| crystal | space group | theory | remark | enthalpy of formation [eV/atom] | experiment |
|---|---|---|---|---|---|
| C₆GeSi₅ | No. 157 | r2SCAN meta-GGA | - | -0.24 | - |
| C₂CrMoNbV | No. 99 | MACE-MPA-0 (machine-learned potential) | - | -0.26 | - |
| AgBiS | No. 62 | LAK | doubtful: it includes the strain energy of another functional's geometry | -0.17 | - |
| C₂MoTa | No. 156 | HSE06 hybrid DFT | - | -0.03 | - |
| BaSiSnSrZn₂ | No. 156 | GGA-PBEsol | - | -0.46 | - |
| Al₃GaRh₄Y₂ | No. 38 | DFT-LDA | doubtful: it includes the strain energy of another functional's geometry | -0.84 | - |
| lautite (AsCuS) | - | GGA-PBEsol | - | -0.19 | formation enthalpy = -64.11 kJ/mol (298 K, EMF with Cu+ solid electrolyte) |
| Se₂SnZn | No. 186 | rVV10 | - | -0.48 | - |
| Cl₆KLiPd | No. 149 | PET-OMat-S (machine-learned potential) | - | -1.26 | - |
| CGe₂N₄ | No. 41 | MS0 | - | 0.04 | - |
| Al₄HfO₁₀Ti | No. 38 | r2SCAN+D3(BJ)-ATM | - | -3.37 | - |
| Cd₅Rb | No. 191 | PET-MAD-S 1.6 (machine-learned potential) | - | -0.09 | - |
| CHfNZr | No. 109 | PET-MAD-S 1.6 (machine-learned potential) | - | -1.59 | - |
| Ge₃S₂Se₄ | No. 156 | rVV10 | - | -0.13 | - |
| AlMo₂Rh | No. 47 | r2SCAN meta-GGA | - | -0.26 | - |
| MgHg2MnTe4 | P-4m2 | GGA-PBEsol | not the ground state | -0.25 | - |